Calculated properties

Task: estimate the DFT-r2SCAN result for rhombohedral NiInGe (R-3m).
Answer: V/N 17 Å3/atom

Task: estimate the r²SCAN+rVV10 result for K2ThP2 (P-3m1).
Answer: V/N 29 Å3/atom

Task: estimate the r²SCAN+rVV10 result for orthorhombic K₂Cu₂Te₅ (Cmcm).
Answer: V/N 29 Å3/atom

Task: estimate the DFT-r2SCAN result for tetragonal MgMo₂B₂ (P4/mbm).
Answer: V/N 11 Å3/atom

Task: estimate the r²SCAN+rVV10 result for orthorhombic SrLaGa (Cmcm).
Answer: V/N 36 Å3/atom

Task: estimate the DFT-r2SCAN result for monoclinic Ba₄Zn₂SiSb₃ (Cm).
Answer: V/N 35 Å3/atom

Task: estimate the r²SCAN+rVV10 result for trigonal Mg₂ZnI₆ (P-31m).
Answer: V/N 34 Å3/atom

Q: What does r²SCAN+rVV10 give for monoclinic OsGe₂ (osmium digermanide) (C2/m)?
A: The V/N is 16 Å3/atom.

Task: estimate the DFT-r2SCAN result for rhombohedral LuCu₂InO₄ (R-3m).
Answer: V/N 14 Å3/atom

Q: What does r²SCAN+rVV10 give for orthorhombic SrBr₂ (strontium bromide) (Pbca)?
A: The V/N is 33 Å3/atom.
In experiments on SrBr2 (P4/n), the volume is 32.22 Å³/atom (diffraction).

Task: estimate the DFT-r2SCAN result for rhombohedral CsAuF₆ (cesium hexafluoroaurate) (R-3).
Answer: V/N 18 Å3/atom

Q: What does r²SCAN+rVV10 give for rhombohedral Sr₂CuO₂Br (R-3m)?
A: The V/N is 22 Å3/atom.
In experiments on it, the volume is 22.21 Å³/atom (diffraction).